crystal	space group	experimental value	theory	remark	result
Ag2HgCl5	C2/c	-	r2SCAN+rVV10	the magnetic order is undecided	maximum atomic magnetic moment μ_max 0.35 μB; magnetisation μ_0M 0.00 T; FM stabilisation energy against the most favourable competing order -2 meV per magnetic atom
Ba2Pt	No. 166	-	DFT-r2SCAN	-	net spin moment 0.00 μB per atom
Mg3CdTe4	No. 115	Mg3CdTe4 (alloy, F-43m): band gap 2.8 eV (film)	DFT-HSE06	-	calculated smallest valence-to-conduction band separation at the same k-point 2.77 eV
(010)-oriented Fe13Sn2 surface	No. 2	-	DFT-r2SCAN	-	surface energy γ 1.70 J/m²